| Crystal | Space group | System | Theory | Remark | Theoretical band gap [eV] | experimental value |
|---|---|---|---|---|---|---|
| VSeTe | - | two-dimensional crystal | GGA-PBE | - | 0.19 | - |
| monoclinic In6Se7 | P2_1/m | +0.8% (001) biaxial strain | r2SCANh | doubtful | 0.72 | unstrained In6Se7 (P21/m): band gap = 0.77 eV (20 K, microtransmittance) |
| orthorhombic ordered Mg0.75Hg0.25O | Cmmm | -2.25% (100) biaxial strain | GW (G0W0@PBEsol) | - | 2.07 | - |
| hexagonal WS2 | P6_3/mmc | at the lattice parameters of WSe2 | rev-vdW-DF2 | - | 0.58 | unstrained WS2 (P63/mmc): band gap = 1.4 eV (indirect, bulk) |
| ordered W0.5Mo0.5Se2 | - | two-dimensional crystal, ε_biax = +2% in plane | LDA | - | 1.42 | - |
| tetragonal WSi2 | - | -2.25% (100) biaxial strain | AM05 | - | 0.00 | WSi2 (hexagonal, P6222): band gap = 0.4 eV (film, thermal gap from intrinsic region above 800 K, metastable phase, sheet resistivity vs temperature) |
| hexagonal ZrVS4 | P-6m2 | +0.5% (0001) biaxial strain | HSE03 | - | 0.00 | - |
| orthorhombic ordered W0.5Mo0.5O3 | Amm2 | +3.6% shear deformation between [100] and [010] | GW (G0W0@PBE) | - | 2.32 | - |
| orthorhombic Hf3MoN2 | Amm2 | - | TPSS | - | 0.00 | - |
| rhombohedral ordered Ga0.6Al0.4P | R3m | - | HSE03 | - | 2.15 | - |
| AgGaBr4 | - | two-dimensional crystal | GGA-PBE | - | 1.41 | - |
| tetragonal ScCu2 | I4/mmm | - | AM05 | - | 0.00 | - |
| pyrite-type MgTe2 | Pa-3 | +3% biaxial strain in the (111) plane, other dimensions held | HSE06@PBE | - | 1.84 | - |
| cubic Li3Cd | Fm-3m | at the lattice parameters of Li3Pt | LDA | - | 0.00 | - |
| Ta2Nb3C5 | Immm | - | GGA-PBE | - | 0.00 | - |
| hexagonal Fe2AsBr | P-6m2 | spin polarisation off | LDA | - | 0.00 | - |